compound  symmetry  case  theory  calculated bandgap energy [eV]  experiment
C32H22O2  P21/c  -  DD-r²SCANH  3.06  -
Cu7Mn  I4/mmm  same cell size and shape as MnPt7  DFT-PBEsol  0.00  -
RbRhSe2  R-3m  -  DFT-HSE06  1.79  -
ordered InTe0.5Se0.5  P-6m2  P-6m2 chemical order, 0% hetero-pairs  HSE06+D3  0.85  -
La2SnBr2  P-3m1  -  evGW0@r²SCAN  0.37  -
AuCClSe  Cmcm  -0.5% (010) biaxial strain  r²SCAN0  3.83  -
Pb2ZrO4  I4/mmm  at 12 GPa  DFT-HSE06  2.72  -
FeHfPd6  P4/mmm  -2.4% (001) biaxial strain  HSE12s  0.00  -
ordered Nb2.5Ta0.5W2  P4/mmm  -  DFT-HSE06  0.00  -
CS2  Pbcn  -  HSE06+D3  4.07  -
As4HfMoNb2  Pmm2  -  SCAN  0.00  -
PbS3Se2Zn4  R3m  -  DFT-HSE06  1.43  -
Al3GaMg2O8  R3m  -2.4% (10-10) biaxial strain  GW (G0W0@r²SCAN)  6.94  -
ilmenite-type LiNbO3  R-3  +0.75% uniaxial strain along [1-100]  vdW-DF-cx  3.97  unstrained LiNbO3 (R3c): optical gap = 3.91 eV (UV absorption edge at an absorption coefficient of 20 cm-1)
BaGa2Se4  Cccm  -  DFT-HSE06  2.87  -
Mg2NiO6Pd  R3  -  HLE17  1.36  -